Computed values

According to DFT-r2SCAN, monoclinic Cu4 Ge1 Ni2 O10 Si1 (space group #8) (+0.75% [001] uniaxial strain) has a lattice constant a of 9.425 Å, a lattice constant b of 6.245 Å, a lattice constant c of 8.021 Å, a density of 5.081 g/cm³, a mean distance to the nearest neighbour of 1.796 Å and a shortest distance from Ni to its first shell of neighbours of 2.017 Å.

According to optPBE-vdW, LaAu2GaO4 (space group C2/m) has a formation energy of -1.73 eV/atom.

According to DFT-PBEsol, Ni3P-type Ta₃Ge (at the lattice parameters of Ta₃Si) has a bulk modulus of 236 GPa.

According to TM, TaNiGa (space group P-62m) has a density of states within about 0.2 eV of the Fermi level of 0.463 states/eV per atom.

According to DFT-PBEsol, trigonal Bi1 Cs1 H1 In1 (space group #156) has a formation energy of -0.26 eV/atom.

According to DFT-PBEsol, monoclinic Cu4 Fe1 S7 Si2 (space group #5) (remark: not the ground state) has a volume of 17.1 Å³/atom.

According to DD-RSH-CAM, magnesium metasilicate post-perovskite (space group #63) (+2.4% [100] uniaxial strain, lateral dimensions fixed) has a computed band gap of 8.56 eV. In experiments on unstrained MgSiO3 (enstatite, Pbca), the band gap is 8.8 eV (300 K, normal-incidence specular reflectance).

At the DFT (LDA) level, cubic Co3 Ge1 (space group #225) shows a formation energy of -0.09 eV/atom.

According to r2SCAN+SOC, tetragonal Au2 La3 (space group #139) has a formation energy of -0.69 eV/atom.

At the DFT (LDA) level, monoclinic Br2 Hg1 Pb2 S2 (space group #12) (remark: doubtful: it relaxed to a cell whose proportions differ from the given one's by over 8%) shows a lowest optical phonon at the zone centre (negative if imaginary) of 31.88 cm⁻¹.

According to DFT-r2SCAN, cubic As1 In2 Sb1 (space group #216) has a density of 5.557 g/cm³, a mean distance to the nearest neighbour of 2.708 Å and a lattice constant a of 12.68 Å.

According to sX-LDA, rhombohedral Al2 N1 P1 (space group #160) (under 8 GPa) has a computed band gap of 0.00 eV.

According to PET-MAD-S 1.6 (machine-learned potential), rhombohedral Ag3 Ca4 Rh1 (space group #166) (remark: without LO-TO splitting) has a highest zone-center phonon of 209 cm-1.

At the DFT-r2SCAN level, rhombohedral Al8 Co1 Mo2 Pt1 (space group #146) (biaxially strained by -3% in the (101̄0) plane) shows a lattice constant c of 24.72 Å, a density of 6.491 g/cm³, a mean distance to the nearest neighbour of 2.543 Å, a shortest distance from Al to its first shell of neighbours of 2.456 Å, a longest distance from Al to its first shell of neighbours of 3.010 Å and a strain normal to the (10-10) plane of 2.676 %.

At the PET-OMat-S (machine-learned potential) level, Fe5PtPdNi3 (space group P4mm) shows a shear modulus (Hill average) of 91.90 GPa, a Young's modulus (Hill average) of 226.1 GPa, an elastic constant C11 of 301.6 GPa, an elastic constant C12 of 11.56 GPa, an elastic constant C13 of 101.2 GPa and an elastic constant C33 of 224.9 GPa.

According to DFT-PBEsol, orthorhombic Be1 Hg3 S1 Te3 (space group #25) has a density of states within about 0.2 eV of the Fermi level of 0.025 states/eV per atom.

According to PET-MAD-S 1.6+D3(BJ) (machine-learned potential), cinnabar-type mercury selenide (under 1 GPa) has a lowest optical phonon at the zone centre (negative if imaginary) of 33.22 cm⁻¹.

At the DFT-HSE06 level, tetragonal As2 In7 P5 (space group #119) (biaxially strained by +1.5% in the (100) plane) shows a computed band gap of 0.84 eV.

At the rVV10 level, In4SeS (space group P-3m1) shows a volume of 27.7 Å³/atom.

At the DFT-PBEsol level, hexagonal C2 Ge1 P1 Ti4 (space group #187) shows a volume of 12.7 Å³/atom.

According to DFT-PBEsol, CoNi4Cu3 (space group P2/m) has a magnetic moment of 0.41 μB/atom.

According to evGW@r2SCAN, In2BAl2P5 (space group I-4m2) has a computed smallest direct gap of 1.657 eV.

At the LAK level, orthorhombic Ir5 Ni1 (space group #38) shows a computed band gap of 0.00 eV.

According to rVV10, monoclinic C₆H₈N₂O₂S (space group #14) has a volume of 9.5 Å³/atom. In the lab, it shows a volume of 9.85 Å³/atom (150 K, diffraction).